Computed values

With GGA-PBEsol, we obtain for WTa₂CN₂ [Amm2] ((100)-plane biaxial strain: +2.4%, cell clamped out of plane) a calculated bandgap energy of 0.00 eV.
Calculations on InY₂N₃ [P3̄m1] (+1% [0001] uniaxial strain) with DFT-LDA yield a volume per atom of 13.5 Å^3/atom.
Calculations on a sheet of SnO2 (+1% uniaxial strain in its plane, at right angles to a shortest lattice vector) with HSE06 hybrid DFT yield a calculated bandgap energy of 4.39 eV.
In the lab, unstrained CsI (CsCl type, Pm-3m) shows a density of 4.51 g/cm³. With GGA-PBEsol, we obtain for rock-salt CsI (-3% (001) biaxial strain) a density of 4.080 g/cm3, a mean NN distance of 3.708 angstrom, a shortest Cs–X distance (X in the first shell) of 3.708 angstrom, a maximum first-shell Cs–neighbour separation r_max of 3.846 angstrom and a lattice strain perpendicular to the (001) planes of 0.636 %.
Calculations on Cu3Ga [Pmmm] with RPBE (remark: doubtful: it includes the strain energy of another functional's geometry) yield a ΔHf of -0.01 eV per atom.
With PET-MAD-S 1.6 (machine-learned potential), we obtain for B₄As₃Sb [Cm] (-1% (001) biaxial strain) a volume per atom of 14.5 Å^3/atom.
Calculations on WZnSr₂O₆ [P2₁/c] ((001)-plane biaxial strain: +2%, cell clamped out of plane) with GGA-PBE yield a calculated smallest direct gap of 3.309 eV.
With DFT-LDA, we obtain for Mo₂W [P3̄m1] (+2.4% (0001) biaxial strain) a calculated bandgap energy of 0.00 eV.
Calculations on Nb₂TaAsO₁₀ [Pm] with TPSS (remark: doubtful: it includes the strain energy of another functional's geometry) yield a ΔHf of -2.10 eV per atom.
With DFT-LDA, we obtain for VSbO5 [Amm2] (remark: doubtful) a lattice parameter a of 3.635 angstrom and a shortest Sb–X distance (X in the first shell) of 1.857 angstrom.
Measurements on unstrained Se (hexagonal selenium, P3121) find a band gap of 1.8 eV (quoted experimental value). With AM05, we obtain for Se [P3₁21] (+1.5% (0001) biaxial strain) a calculated bandgap energy of 0.55 eV.
With PW91, we obtain for an atomically thin sheet of Sn₃CdO₄ an average electron effective mass of 2.45 m_e.